First-principles data

CuIO3 (space group P63, hexagonal) | PBE (remark: doubtful) | hole mass (harmonic mean over directions): 2.220 m_e
PI3 (phosphorus(III) iodide) (space group P63, hexagonal) | r²SCAN+D3(BJ) | bulk modulus: 8 GPa
PtNi3Ge4 (space group Pm), -1% biaxial strain in the (100) plane | PET-OMat-S (machine-learned potential) | volume: 14.4 Å³/atom
SnGaCaH (space group P3m1, trigonal) | r2SCAN | volume: 20.3 Å³/atom [experimental value: volume 20.68 Å³/atom (diffraction)]
Ni2Co3Fe5 (space group Cmmm, orthorhombic) | LDA | magnetic moment: 1.95 μB/atom
ZrPbBr6, atomically thin sheet, +1.5% in-plane biaxial strain | r2SCAN | electron affinity: 4.25 eV
sulvanite copper niobium sulfide | PBEsol | shear modulus (Hill average): 28.13 GPa | Young's modulus (Hill average): 70.04 GPa | elastic constant C11: 107.7 GPa | elastic constant C12: 14.79 GPa | elastic constant C44: 19.86 GPa
ordered Mg0.25Cd0.25Zn0.5O (space group P3m1, trigonal), P3m1 site ordering, fraction of unlike pairs = 40% | PBEsol | volume: 12.9 Å³/atom
cubic perovskite barium metagermanate, at 8 GPa | rigid-ion Morse (force field) | volume: 11.6 Å³/atom
VTaN2 (space group P-6, hexagonal), strained +5.4% in shear between [1-100] and [11-20] | PBEsol | density of states within about 0.4 eV of the Fermi level: 0.238 states/eV per atom | energy relative to the unstrained cell: 14.20 meV/atom | shear stress: 8.156 GPa
Sn4NbSc (space group F222, orthorhombic) | PET-OMAD-S (machine-learned potential) (remark: without LO-TO splitting) | highest zone-center phonon: 254 cm-1
cubic CsHgCl3 (space group Pm-3m), +0.75% uniaxial strain along [110] | PBEsol+D3 | energy relative to the unstrained cell: 0.200 meV/atom | uniaxial stress, positive in tension: 0.288 GPa
HfGeO4 (hafnium germanate) (space group I-4m2, tetragonal), at 6 GPa | GW (G₀W₀@PBE) | calculated smallest direct gap: 5.522 eV
ordered CsGeCl1.5Br1.5 (space group P-4m2, tetragonal) | HSE06@PBE | calculated band gap: 0.98 eV
GdOBr (gadolinium oxide bromide) (space group P4/nmm, tetragonal), ε_biax = -2% in the (001) plane | TPSS | magnetic moment: 2.33 μB/atom
ordered Sn0.0625Si0.25Ge0.6875 (space group Pm, monoclinic), ε_biax = +2% in the (010) plane | PBE | volume: 24.5 Å³/atom